We ran DFT (PBEsol) on the (11-20) face of KSbZn [P6_3/mmc] (9.0 Å thick film) and found that its computed band gap is 1.19 eV. When the (110) face of Al4CoIr5 [P4/mmm] (6.3 Å thick film) is calculated with DFT (r2SCAN), the computed band gap is 0.00 eV. When GaInSe3 [Cc] is calculated with hybrid DFT (HSE06), the computed band gap is 1.79 eV. When a 2D sheet of Br2PtSe2 [C2/m] (2 ML) is calculated with evGW0@r2SCAN, the computed band gap is 1.85 eV. When Br4CaTl2 [C2/m] is calculated with HISS, the computed band gap is 4.49 eV. When Ca4Pd3Cu [Pmm2] is calculated with SOGGA, the computed band gap is 0.00 eV. When the (100) face of O6TiZr2 [P4_2/mnm] (7.1 Å thick film) is calculated with HISS+SOC, the computed band gap is 5.26 eV. When the (100) face of Ca2CuO3 [Immm] (4.8 Å thick film) is calculated with HSEsol, the computed band gap is 0.00 eV. Measurements on bulk Ca2CuO3 (Immm) find a band gap of 1.7 eV (electron spectroscopy).